First-principles data

Compound & Symmetry & System & Method & Remark & Result & lab value \\
\hline
Nb3Ta3CN2 & P3m1 & -1.5% (0001) biaxial strain & LDA & - & electronic density of states near the Fermi level (within about 0.2 eV) 0.389 states/eV per atom & - \\
PbLiSi & P63/mmc & - & r2SCAN & doubtful & electronic density of states near the Fermi level (within about 0.2 eV) 0.356 states/eV per atom & - \\
CdIn2SnO6 & P-6m2 & on the lattice of CdIn2GeO6 & r2SCAN & - & electronic density of states near the Fermi level (within about 0.2 eV) 0.099 states/eV per atom & - \\
SnTiTe4 & P2/m & at a pressure of 4 GPa & LDA & - & electronic density of states near the Fermi level (within about 0.2 eV) 0.503 states/eV per atom & - \\
FeBr2 & - & two-dimensional (2D) nanosheet, lattice parameters set to CuBr2 values & PBEsol & doubtful & electronic density of states near the Fermi level (within about 0.2 eV) 1.379 states/eV per atom & - \\
TiSnO2 & R-3m & - & PBEsol & doubtful & electronic density of states near the Fermi level (within about 0.2 eV) 0.514 states/eV per atom & - \\
VTi2Zr2N5 & R-3m & +1.6% (0001) biaxial strain & LDA & - & electronic density of states near the Fermi level (within about 0.2 eV) 0.498 states/eV per atom & - \\
CoBiO3 & R3c & -1% (0001) biaxial strain & PBEsol & doubtful: the average over energy may be far from the value at the Fermi level itself, and can even change the other way & electronic density of states near the Fermi level (within about 0.2 eV) 0.335 states/eV per atom & - \\
Hf2Si3C4Ge & R3m & +1.5% biaxial strain in the (0001) plane & PBE & - & electronic density of states near the Fermi level (within about 0.2 eV) 0.168 states/eV per atom & - \\
ReTiS2Se2 & P-6m2 & - & PBEsol & - & electronic density of states near the Fermi level (within about 0.2 eV) 0.567 states/eV per atom & - \\
Mo2W3 & C2/m & +1.6% (001) biaxial strain & PBEsol & - & electronic density of states near the Fermi level (within about 0.2 eV) 0.533 states/eV per atom; strain-induced change in total energy 13.13 meV per atom; mean in-plane normal stress in the tension-positive convention 8.258 GPa & - \\
δ′-NbN & - & - & PBEsol & - & electronic density of states near the Fermi level (within about 0.2 eV) 0.199 states/eV per atom; mean carrier speed at the Fermi energy 4.786 10⁵ m/s & - \\
PdPt3Si4 & Pm & -1.2% (100) biaxial strain & r2SCAN+rVV10 & - & electronic density of states near the Fermi level (within about 0.2 eV) 0.225 states/eV per atom & - \\
AlCuCo2 & P4/mmm & - & PBE & - & electronic density of states near the Fermi level (within about 0.2 eV) 1.250 states/eV per atom; degree of spin polarisation around EF -72.87 %; modulus of rigidity (Hill average) 76.94 GPa; VRH-averaged elastic modulus E 201.0 GPa; maximum atom-resolved spin moment 0.663 Bohr magnetons; free-carrier plasma energy averaged over all directions 4.263 eV & - \\
NiRu2HfSi4 & Pm & - & PBEsol & - & electronic density of states near the Fermi level (within about 0.2 eV) 0.331 states/eV per atom & - \\
CdAg7 & Cmmm & - & PBEsol & - & electronic density of states near the Fermi level (within about 0.2 eV) 0.267 states/eV per atom & - \\
WCuBa2O6 & I4/mmm & - & PBEsol & - & electronic density of states near the Fermi level (within about 0.2 eV) 0.259 states/eV per atom & - \\
Sn2Cu3Ag3 & Pmm2 & +1% (001) biaxial strain & PBE & - & electronic density of states near the Fermi level (within about 0.2 eV) 0.253 states/eV per atom & - \\
AlTc2 & I4/mmm & - & PBE & - & electronic density of states near the Fermi level (within about 0.2 eV) 0.541 states/eV per atom; mean carrier speed at the Fermi energy 4.349 10⁵ m/s & - \\
B2 RuTi & Pm-3m & - & LDA & - & electronic density of states near the Fermi level (within about 0.2 eV) 0.279 states/eV per atom & - \\
Hg2TeS & R-3m & - & r2SCAN & - & electronic density of states near the Fermi level (within about 0.2 eV) 0.474 states/eV per atom; mean carrier speed at the Fermi energy 5.731 10⁵ m/s & - \\
Ba2CuTlO5 & P4/mmm & +3% biaxial strain in the (001) plane & PBE & doubtful & electronic density of states near the Fermi level (within about 0.2 eV) 0.742 states/eV per atom & - \\
bcc Sn & - & - & LDA & - & electronic density of states near the Fermi level (within about 0.2 eV) 0.571 states/eV per atom; mean carrier speed at the Fermi energy 14.83 10⁵ m/s & - \\
TaW3 & Ama2 & - & PBEsol & - & electronic density of states near the Fermi level (within about 0.2 eV) 0.622 states/eV per atom & - \\
Ru5Nb4Ti & P4/mmm & - & AM05 & - & electronic density of states near the Fermi level (within about 0.2 eV) 1.039 states/eV per atom & - \\
Cu5Pt & C2/m & uniaxially strained by -0.5% along [001] & r2SCAN & - & electronic density of states near the Fermi level (within about 0.2 eV) 0.304 states/eV per atom; strain-induced change in total energy 0.157 meV per atom; uniaxial stress (+ tensile, − compressive) -0.690 GPa & - \\
Al2CuCo & P4/mmm & - & LAK & - & electronic density of states near the Fermi level (within about 0.2 eV) 0.442 states/eV per atom & - \\
HfTiN2 & P4/mmm & - & r2SCAN & - & electronic density of states near the Fermi level (within about 0.2 eV) 0.399 states/eV per atom; mean carrier speed at the Fermi energy 7.594 10⁵ m/s; modulus of rigidity (Hill average) 184.4 GPa; VRH-averaged elastic modulus E 456.4 GPa; elastic stiffness constant C11 533.6 GPa; elastic stiffness constant C12 213.3 GPa & - \\
antiperovskite MgCNi3 & - & uniaxially strained by +1.6% along [001] & LAK & - & electronic density of states near the Fermi level (within about 0.2 eV) 0.875 states/eV per atom & - \\
Sn2HfSTe4Se & - & two-dimensional (2D) nanosheet & PBEsol & - & electronic density of states near the Fermi level (within about 0.2 eV) 0.235 states/eV per atom & - \\
gamma′-AlNi3 & - & - & LDA & - & electronic density of states near the Fermi level (within about 0.2 eV) 0.938 states/eV per atom; mean carrier speed at the Fermi energy 2.321 10⁵ m/s; degree of spin polarisation around EF -36.97 %; maximum atom-resolved spin moment 0.211 Bohr magnetons & ordered moment 0.075 μB (cubic Cu3Au type (L1_2), for Ni, magnetisation) \\
Tc2N & P63/mmc & - & PBE & - & electronic density of states near the Fermi level (within about 0.2 eV) 0.536 states/eV per atom & - \\